First-principles data

HSE predicts that PuBi in Fm-3m (remark: not the ground state) has a magnetic moment of 2.57 μB per atom.
TM predicts that Si substituting for Bi (next to 8 Bi and 4 Ca) in CaLaBi6 in P4/mmm (1 in 24) (remark: doubtful: it includes the strain energy of another functional's geometry) has a substitution energy of 1.14 eV.
r2SCAN+rVV10 gives a Fe dopant on a Zn site in KLiZnO₂ in C2/m (1-in-6 replacement) a net spin moment of the cell of 4 μB and a largest spin moment on one atom of 3.258 μB.
HSE predicts that a (110)-oriented film of MnNi₃Ga (film thickness ~8 Å, plane indexed on the ordered lattice, Pd replacing the outermost Ni atoms) has a calculated band gap of 0.00 eV.
DFT-LDA gives Rb₄KNaAs₂ in P-6m2 a density of states within about 0.4 eV of the Fermi level of 0.619 states/eV per atom.
r²SCAN predicts that the (1 0 0) InGaSb₂ surface in Pmn2₁ (thickness t = 11.1 Å) has a surface energy of 0.51 J/m².
GGA-PBEsol gives Ga₄AlAs₄Sb in R3m a lowest optical phonon at the zone centre (negative if imaginary) of 37.31 cm⁻¹.
r²SCAN gives neutral Al on the Sb site (site 2 of 2) in Al₇As₄Sb₃ in Imm2 (28 atoms per supercell) (remark: doubtful) a calculated widest gap near the Fermi level of 0.208 eV. Experimentally, Al7As4Sb3 (alloy, F-43m) has a band gap of 1.64 eV (film, photocurrent spectrum).
HSE predicts that a (100)-oriented film of Ni₅Ge (t ≈ 11 Å, outermost Ni atoms replaced with Co) has a magnetic moment of 0.87 μB per atom.
HSE gives a neutral Ti vacancy (site 1 of 2) in ZrTi2GeO8 in Cmm2 (48-atom cell, from the pure elements) (remark: doubtful: it includes the strain energy of another functional's geometry) a formation energy of 17.21 eV.
evGW0@r2SCAN gives the (1 0 0) K₂SnBr₄ surface in C2/m (thickness t = 6.2 Å) a calculated smallest direct gap of 5.725 eV.
LAK predicts that a neutral As vacancy (site 3 of 3) in Al₄PAs₃ in Pm (32-atom host supercell, chemical potentials taken from the elemental phases) (remark: doubtful: it includes the strain energy of another functional's geometry) has a formation energy of 4.47 eV.
GGA-PBEsol predicts that the (1 0 0) CrRu₂ surface in Pnma (thickness t = 7.7 Å) has a work function of 4.50 eV.
PET-OMat-S (machine-learned potential) gives a Cl dopant on a S site in CsAcS₂ in R-3m (1-in-14 replacement) a substitution energy of -0.34 eV.
GGA-PBEsol predicts that an I dopant on a Te site in Sc₆CrTe₂ in P-62m (1-in-6 replacement) has a substitution energy of 1.09 eV.
GGA-PBEsol gives the (1 0 0) In₈Sn₃ surface in C2/m (thickness t = 10.2 Å) a calculated band gap of 0.00 eV.